LDA gives zinc-blende InSb (uniaxial ε_[110] = +2%, ε_⊥ = 0) a theoretical band gap E_g of 0.00 eV. In experiments on unstrained InSb (zinc blende, F-43m), the band gap is 0.23 eV (literature experimental data extrapolated to 0 K).

HSE06 predicts that Cs₂PbF₂Cl₂ [I4/mmm, No. 139] has a theoretical band gap E_g of 4.45 eV.

rev-vdW-DF2 gives TlSrFCl₂ [P2₁/m, No. 11] a theoretical band gap E_g of 3.99 eV.

DD-r2SCANH gives SrHfAs₂O₈ [P3̄m1, No. 164] a theoretical band gap E_g of 7.59 eV.

r2SCANh+SOC predicts that NbAs₂ [C2/m, No. 12] (biaxially strained by +1.5% in the (001) plane, cell otherwise fixed) (remark: doubtful) has a theoretical band gap E_g of 0.16 eV. As measured, unstrained NbAs2 (C2/m) has a band gap of 0 eV (a metal, no gap).

LDA predicts that Ga2AlNP2 [Imm2] (-1% biaxial strain in the (001) plane) has a theoretical band gap E_g of 0.26 eV.

r²SCAN gives Ru₂PtIn [I4/mmm, No. 139] a theoretical band gap E_g of 0.00 eV.

optB88-vdW gives P₂Se₅ [Fdd2, No. 43] (with the lattice vectors of As₂Se₅) a theoretical band gap E_g of 1.95 eV.

PBEsol0 predicts that 3R beta-CuCNS (-1% strain applied along the [112̄0] axis) has a theoretical band gap E_g of 4.05 eV. In experiments on unstrained CuCNS (beta, hexagonal (rhombohedral), R3m), the band gap is 3.6 eV (powder, UV-visible absorption).

HSE06 gives MgP₂O₆ [P3̄1m, No. 162] a theoretical band gap E_g of 8.44 eV.

HSE06 gives Pd3MgCu2 [P-3m1] (on the lattice of Pd3AgCu2) a theoretical band gap E_g of 0.00 eV.

HSE06 predicts that Ba2GeSe4 [Ama2] has a theoretical band gap E_g of 2.80 eV.

LDA predicts that ZnTa₂O₆ [Imm2, No. 44] has a theoretical band gap E_g of 2.83 eV. Measurements on ZnTa2O6 (Pbcn) find a band gap of 4.36 eV.

HSE06 predicts that LaTiBiO₆ [P312, No. 149] has a theoretical band gap E_g of 3.44 eV.

HSE06 gives ZnCdAs4 [P2/m] a theoretical band gap E_g of 0.00 eV.

HSE06 predicts that Mo₇Ge [Pm3̄, No. 200] has a theoretical band gap E_g of 0.00 eV.

r2SCAN+SOC gives AgAu₂Cu₉ [P3̄m1, No. 164] a theoretical band gap E_g of 0.00 eV.

HSE06 gives VWIrAu [Pmmm, No. 47] a theoretical band gap E_g of 0.00 eV.

r²SCAN predicts that Ca2DyS3 [P-3m1] has a theoretical band gap E_g of 0.00 eV.

HSE06 predicts that RbAsS₂ [Cc, No. 9] (biaxial ε_∥ = +2%, (010) plane) has a theoretical band gap E_g of 2.83 eV.

PBEsol predicts that AlB₂P₃ [P3m1, No. 156] (+0.75% strain applied along the [0001] axis) has a theoretical band gap E_g of 0.00 eV.

r2SCAN+D3(BJ)-ATM predicts that TiO₂(B) (+0.5% strain applied along the [001] axis) has a theoretical band gap E_g of 3.19 eV. When TiO2 (TiO2 (B), C2/m) is measured, the band gap is 3.0 eV (n-type).

HSE06 gives Cu₃Sn₄ [C2/m, No. 12] a theoretical band gap E_g of 0.00 eV.

TASK gives Ge₂O₃ [P2₁/c, No. 14] a theoretical band gap E_g of 2.90 eV.